Compound; Space group; Case; Method; Remark; Result; expt.
In2B4N3P3; Amm2; -; PET-OMAD-S+D3(BJ) (machine-learned potential); -; formation energy 0.13 eV/atom; -
WSiO4; I-4m2, no. 119; -; GGA-PBE; -; formation energy -2.04 eV/atom; -
SrCaScGeO6; F-43m; -; MACE-MPA-0 (machine-learned potential); without LO-TO splitting; highest zone-center phonon 742 cm-1; -
TiPdSi2; Pmn21, no. 31; +1% uniaxial strain along [001], other dimensions held; GGA-PBE; -; density of states within about 0.2 eV of the Fermi level 0.416 states/eV per atom; -
Ni2Co3Al3; P4mm, no. 99; -; GGA-PBE; -; "density of states within about 0.2 eV of the Fermi level 0.915 states/eV per atom; spin polarisation near the Fermi level -48.89 %; largest spin moment on one atom 1.195 μB"; -
NaLaHf2O6; Amm2, no. 38; -; r²SCAN; -; calculated band gap 4.26 eV; -
W2BSi; P-6m2, no. 187; -; revPBE; -; "density of states within about 0.2 eV of the Fermi level 0.619 states/eV per atom; mean Fermi velocity 3.606 10⁵ m/s"; -
Ge6SiO8; P63mc, no. 186; -; HSE06@PBE; -; calculated smallest direct gap 3.615 eV; -
CuMnSbO4; Pnma, no. 62; -; r²SCAN; -; magnetic moment 0.74 μB/atom; -
diantimony tritelluride; R-3m, no. 166; +2% biaxial strain in the (0001) plane; r2SCAN+D4; -; "energy relative to the unstrained cell 5.769 meV/atom; mean in-plane stress, positive in tension 1.388 GPa"; -
beta-bismuth(I) iodide; C2/m, no. 12; -; PBE+D3(BJ); -; "shortest distance from Bi to its first shell of neighbours 3.039 Å; longest distance from Bi to its first shell of neighbours 3.128 Å"; -
Si6C5Ge; Cm; at 8 GPa; GGA-PBE; -; calculated band gap 0.00 eV; -
aluminum orthotantalate; Cmc21, no. 36; at 5 GPa; GGA-PBEsol; -; "density 6.565 g/cm³; mean distance to the nearest neighbour 1.831 Å; mean distance from the Al site to its 7 nearest neighbours 2.191 Å"; AlTaO4 (alumotantite, Pbcn) at ambient pressure: density = 7.47 g/cm³
InGaAsSb; Pmm2, no. 25; -; LDA; -; volume 28.0 Å³/atom; -
Sr2NiMoO6; I4/m; +3% uniaxial strain along [100]; HSE; -; largest spin moment on one atom 1.730 μB; unstrained Sr2NiMoO6 (I4/m): ordered moment = 1.92 μB (for Ni, 2 K, neutron powder diffraction)
GeSc2TiO6; R3, no. 146; -1% biaxial strain in the (0001) plane; GGA-PBEsol; doubtful; electron effective mass 1.51 m_e; -
TiCo2Ni; P4/mmm, no. 123; +1.6% biaxial strain in the (100) plane; EAM (force field); -; "energy relative to the unstrained cell 2.311 meV/atom; mean in-plane stress, positive in tension 1.744 GPa"; -
YRh3C; Pm-3m, no. 221; +1.5% uniaxial strain along [111]; GGA-PBE; -; volume 14.6 Å³/atom; -
Sn2Ge3; Cm, no. 8; +0.75% biaxial strain in the (001) plane; r²SCAN; -; "longest distance from Ge to its first shell of neighbours 2.700 Å; strain normal to the (001) plane -0.487 %"; -
zinc-blende indium monoantimonide; -; -; GGA-PBE; without LO-TO splitting; highest zone-center phonon 166 cm-1; highest zone-centre phonon = 179.6 cm⁻¹ (zincblende, 300 K, polarized micro-Raman)
ScLuAl2S6; P21/c, no. 14; -; HSE; -; calculated band gap 1.94 eV; -
chalcopyrite AgAlSe2; I-42d; -3% biaxial strain in the (100) plane; GGA-PBE; -; volume 24.7 Å³/atom; unstrained AgAlSe2 (I-42d): volume = 23.83 Å³/atom (diffraction)
tetragonal PbTiO3; P4mm; -; GGA-PBEsol; -; "shear modulus (Hill average) 46.75 GPa; Young's modulus (Hill average) 117.6 GPa; elastic constant C11 249.8 GPa; elastic constant C12 104.2 GPa; elastic constant C13 75.05 GPa; elastic constant C33 51.50 GPa"; Young's modulus = 81 GPa (298 K), C11 = 237 GPa (tetragonal), C12 = 101 GPa (Brillouin scattering), C13 = 77 GPa (single crystal, Brillouin scattering), C33 = 105 GPa (single crystal, Brillouin scattering)
AlWN2; P-6m2, no. 187; -; PET-OMAD-S (machine-learned potential); -; formation energy -0.57 eV/atom; -